Computed values

## Ta2AlC MAX phase (P63/mmc), Sb substituting for Ta, 1 in 16
DFT (PBEsol) results
DOS near E_F (about ±0.4 eV): 0.354 states/eV per atom

## SrRuIrGa2 (I-4m2), neutral gallium-on-ruthenium antisite (Ga(Ru)), 25 atoms/cell
DFT (r2SCAN) results
remark: doubtful: the average over energy may be far from the value at the Fermi level itself, and can even change the other way
DOS near E_F (about ±0.4 eV): 0.461 states/eV per atom

## TaW4Si10 (I4/mmm)
DFT (r2SCAN) results
lattice parameter along the a axis: 3.220 Å
cell length c: 39.40 Å

## YRhAuAg (Pmmm), platinum-for-gold substitution (Pt(Au)), 1-in-8 replacement
DFT (PBEsol) results
remark: doubtful
ΔE_sub: -0.77 eV

## Ti2Ta4Nb (P-1), neutral tantalum-on-titanium antisite (Ta(Ti)), 35 atoms/cell
rev-vdW-DF2 results
DOS near E_F (about ±0.4 eV): 1.419 states/eV per atom

## Fe4CoPd2Ni (I4/mmm)
DFT (r2SCAN) results
DOS near E_F (about ±0.4 eV): 0.750 states/eV per atom
spin polarization P close to the Fermi level: -66.59 %
maximum local spin moment: 3.001 μ_B

## Y2Co12P7 (P-6), selenium-for-phosphorus substitution (Se(P)) (site 1 of 3), 1-in-14 replacement
PBEsol+DMFT results
largest local d moment surviving at long times in the paramagnet: 0.382 μ_B
largest instantaneous d-shell moment m_inst: 1.455 μ_B

## MgYPd (Pnma), (001) surface, 17.1 Å film
BEEF-vdW results
work function Φ: 3.27 eV

## NiTiO3 (R3c)
DFT (LDA) results
remark: not the ground state
maximum local spin moment: 1.475 μ_B
experiment: NiTiO3 (R-3): ordered moment 2.3 μB (for Ni, neutron diffraction)

## cubic Nb3Sn, iron-for-tin substitution (Fe(Sn)), 1-in-8 replacement
vdW-DF-cx results
remark: doubtful
maximum local spin moment: 0.036 μ_B

## Li2PtAl (F-43m)
DFT (r2SCAN) results
lattice parameter along the a axis: 6.014 Å
experiment: a = 5.996 Å (diffraction)

## Ga5N2As2Sb (R3m)
DFT (PBEsol) results
ΔH_f: -0.01 eV/atom

## Hf6In5Sb (Cmmm), thallium-for-indium substitution (Tl(In)) (site 2 of 3), 1-in-15 replacement
MACE-MPA-0 (machine-learned potential) results
ΔE_sub: 0.54 eV

## Rh2Co3 (11-20) surface (R-3m), 10.3 Å thick film
optPBE-vdW results
remark: doubtful: it includes the strain energy of another functional's geometry
surface energy per unit area: 2.28 J m⁻²

## Mg2Cd4ZnSe7 (R3m), neutral magnesium vacancy (V(Mg)) (site 2 of 2), 42 atoms/cell
DFT (r2SCAN) results
mean radial shift ⟨Δr⟩ of the defect's first neighbours (negative if inward): -0.067 Å
maximum host-atom displacement Δr_max: 0.257 Å

## Pd2Au8Al (C2/m)
EAM (force field) results
volume per atom: 16.6 Å³/atom

## ZrNbW4 (F-43m), tantalum-for-zirconium substitution (Ta(Zr)), 1-in-4 replacement
hybrid DFT (HSE06) results
ΔE_sub: 0.64 eV

## BaCuSi (P213)
HISS results
DOS near E_F (about ±0.4 eV): 0.460 states/eV per atom

## CsNaCdO2 (C2/c)
DD-r2SCANH results
theoretical electronic band gap: 3.84 eV

## CaZnIn5 (P4/mmm), tin-for-zinc substitution (Sn(Zn)), 1-in-4 replacement
DFT (r2SCAN) results
DOS near E_F (about ±0.4 eV): 0.348 states/eV per atom

## In4GaP2As3 (P1), germanium-for-phosphorus substitution (Ge(P)) (next to 1 Ga and 3 In), 1-in-6 replacement
PET-OMAD-S+D3(BJ) (machine-learned potential) results
ΔE_sub: 1.14 eV

## Hf2Zr3Sb3 (P6_3/mcm)
MS1 results
DOS near E_F (about ±0.4 eV): 0.813 states/eV per atom

## ordered Ga0.25Al0.75N (I-42m), arsenic-for-nitrogen substitution (As(N)), 1-in-20 replacement
hybrid DFT (HSE06) results
remark: doubtful: the cell isn't fully relaxed
theoretical widest DOS gap near the Fermi level E_F: 3.276 eV
theoretical highest occupied to lowest unoccupied eigenvalue gap: 3.276 eV
experiment: Ga0.25Al0.75N (alloy, wurtzite, P63mc): band gap 5.25 eV (film, 300 K, deep-UV photoluminescence)

## ordered In0.5Al0.5S (I4/mcm), neutral sulfur vacancy (V(S)), 32-atom host supercell, chemical potentials taken from the elemental phases
DFT (r2SCAN) results
defect formation energy: 3.57 eV

## RbGaBiH (P3m1)
PET-MAD-S 1.6+D3(BJ) (machine-learned potential) results
ΔH_f: -0.37 eV/atom

## HfTiFe2Ir2Ga2 (P-4m2), neutral titanium vacancy (V(Ti)), 32 atoms/cell
DFT (PBEsol) results
mean radial shift ⟨Δr⟩ of the defect's first neighbours (negative if inward): -0.061 Å
maximum host-atom displacement Δr_max: 0.119 Å

## LaSeO3F (P2_1/m)
DFT (PBEsol) results
ΔH_f: -2.41 eV/atom

## Mo2GaC MAX phase (P6_3/mmc), zinc-for-gallium substitution (Zn(Ga)), 1-in-8 replacement
MACE-MPA-0 (machine-learned potential) results
ΔE_sub: 0.33 eV

## KEuSiS4 (P2_1/m), neutral silicon vacancy (V(Si)), 28-atom host supercell, chemical potentials taken from the elemental phases
optPBE-vdW results
remark: doubtful: it includes the strain energy of another functional's geometry
defect formation energy: 3.46 eV

## Al4GaNP4 (Imm2)
DFT (r2SCAN) results
conduction-band effective mass: 0.24 m₀

## YS, film, in (001) orientation,, thickness ~11 Å, Gd replacing the outermost Y atoms
hybrid DFT (HSE06) results
net magnetization: 1.79 μ_B/atom

## romarchite (SnO), 2D sheet, layer count 1
r2SCAN+rVV10 results
ionisation energy: 5.82 eV
experiment: SnO (P4/nmm): ionisation energy 4.65 eV (film, p-type, measured in air, photoelectron spectroscopy in air)